LaCu2AlO4 (C2/m), 10 GPa; GGA-PBEsol; calculated minimum direct band gap: 1.664 eV
KYHf2O6 (Fm-3m); GGA-PBE; min. optical phonon freq. at Γ (imag. as negative): -289.4 cm^-1
α-NaH2N, uniaxial strain ∥ [001]: +1.5%; GGA-PBEsol (remark: doubtful); hole eff. mass (directional harmonic avg.): 2.225 m₀
Mg7V (I4/mmm), +2.4% biaxial strain parallel to (110), zero out-of-plane strain; GGA-PBE; electronic DOS in a window of about ±0.4 eV centered on the Fermi energy: 0.548 states/eV per atom; maximum atom-resolved spin moment: 2.575 μ_B; ΔE vs. the undeformed cell: 6.349 meV atom⁻¹; average of the two in-plane principal stresses (tension taken as positive): 1.895 GPa
CeRuPO (P4/nmm), at 20 GPa; LDA; maximum atom-resolved spin moment: 0.001 μ_B
Si4GeCSn2 (Cm), +1.5% biaxial strain parallel to (001), zero out-of-plane strain; TPSS; electronic DOS in a window of about ±0.2 eV centered on the Fermi energy: 0.117 states/eV per atom; ΔE vs. the undeformed cell: 5.380 meV atom⁻¹; average of the two in-plane principal stresses (tension taken as positive): 2.639 GPa
MgCdCo4O8 (F-43m), +1.5% biaxial strain parallel to (110), zero out-of-plane strain; GGA-PBE; average nearest-neighbor distance ⟨d_NN⟩: 1.967 Å; d_min(Mg–first shell): 2.037 Å; longest center-to-vertex distance in the Mg coordination polyhedron: 2.051 Å
Heusler LuCu2In, 5 GPa; GGA-PBEsol; cell volume per atom: 16.1 Å³/atom [measured: LuCu2In (Fm-3m) at ambient pressure: volume = 17.24 Å³/atom (diffraction)]
zinc-blende cadmium oxide, +1.5% (001) biaxial strain; LDA; cell volume per atom: 15.9 Å³/atom [measured: unstrained CdO (Fm-3m): volume = 12.94 Å³/atom (diffraction)]
CoNi3B2 (Fmm2), +0.75% (001) biaxial strain; GGA-PBE; total magnetic moment per atom: 0.15 μ_B/atom
PbSiCSn (P3m1); r²SCAN; cell volume per atom: 21.6 Å³/atom
BiSbN2Cl2 (Cmmm), at 4.5 GPa; PET-OMat-S (machine-learned potential); cell volume per atom: 19.2 Å³/atom
Ga8P7Sb (Cm); GGA-PBE; formation energy per atom: -0.34 eV per atom
NiAs-type rhodium monotelluride; PET-OMAD-S (machine-learned potential); K_0: 135 GPa
PbZnSiS4 (R3m); PBE+D3(BJ); cell volume per atom: 22.2 Å³/atom
rock-salt zirconium carbide; PBEsol+SOC (remark: doubtful: it includes the strain energy of another functional's geometry); formation energy per atom: -0.93 eV per atom [measured: formation enthalpy = -184.6 kJ/mol (fcc, 298 K)]
Ba2CaB2O6 (C2/m), -3% (001) biaxial strain; AM05; calculated minimum direct band gap: 4.152 eV
zinc oxide; GGA-PBEsol; calculated band-gap energy: 0.76 eV [measured: band gap = 3.35 eV (hexagonal)]
InGaN2 (P-4m2); WC; calculated band-gap energy: 0.29 eV [measured: In0.5Ga0.5N (alloy, wurtzite, P63mc): band gap = 1.75 eV (film, 295 K, optical absorption)]
In2Al2S3Se (Pm), +0.75% (010) biaxial strain; HSE06@PBE; calculated band-gap energy: 2.13 eV
Sn5MgO6 (P4mm); r2SCAN+rVV10; hole eff. mass (directional harmonic avg.): 1.326 m₀
Mo2NbCN2 (Pm); LAK (remark: doubtful: it includes the strain energy of another functional's geometry); formation energy per atom: -0.48 eV per atom
CrBr3 (R-3), -1.5% biaxial strain in the (0001) plane; rev-vdW-DF2; calculated band-gap energy: 1.33 eV [measured: unstrained CrBr3 (R-3): optical gap = 1.48 eV (1.6 K, photoluminescence)]
CrZrCN (Cm); GGA-PBEsol; cell volume per atom: 10.4 Å³/atom
BiSbSeTe2 (R3m); TASK; calculated band-gap energy: 0.49 eV
Ni3Sn4 (C2/m), 6 GPa; GGA-PBE; electronic DOS in a window of about ±0.2 eV centered on the Fermi energy: 0.401 states/eV per atom
AuCuPd (P2/m); GGA-PBEsol; lattice parameter a: 4.561 Å; b: 2.899 Å; c-axis lattice parameter: 6.613 Å; volumetric mass density: 14.04 g/cm^3; average nearest-neighbor distance ⟨d_NN⟩: 2.593 Å; β angle of the conventional unit cell: 97.11 degrees
PbFCl-type SrFCl, uniaxial strain ∥ [100]: -1.5%; GGA-PBEsol; min. optical phonon freq. at Γ (imag. as negative): 104.0 cm^-1; average electronic part of the relative permittivity: 3.001; orientationally averaged refractive index in the long-wavelength limit: 1.732 [measured: unstrained SrFCl (tetragonal, P4/nmm): refractive index = 1.651 (at 589 nm, in the basal plane); unstrained SrFCl (P4/nmm): electronic permittivity = 2.645 (along c)]
MnRhAuSn (F-43m), 15 GPa; GGA-PBE; electronic DOS in a window of about ±0.2 eV centered on the Fermi energy: 0.564 states/eV per atom; mean Fermi speed: 5.347 10⁵ m/s; spin polarisation of the electronic states near the Fermi level: -25.05 %; maximum atom-resolved spin moment: 3.501 μ_B
AuGaGeSe4 (I-4); GGA-PBE; K_0: 33 GPa
titanium dioxide (P4_2/nmc); LDA; calculated minimum direct band gap: 2.474 eV [measured: TiO2 (anatase, I41/amd): smallest direct gap = 3.5 eV]
TiNb2TaC4 (P2/m), +2.4% biaxial strain parallel to (100), zero out-of-plane strain; LDA; electronic DOS in a window of about ±0.2 eV centered on the Fermi energy: 0.366 states/eV per atom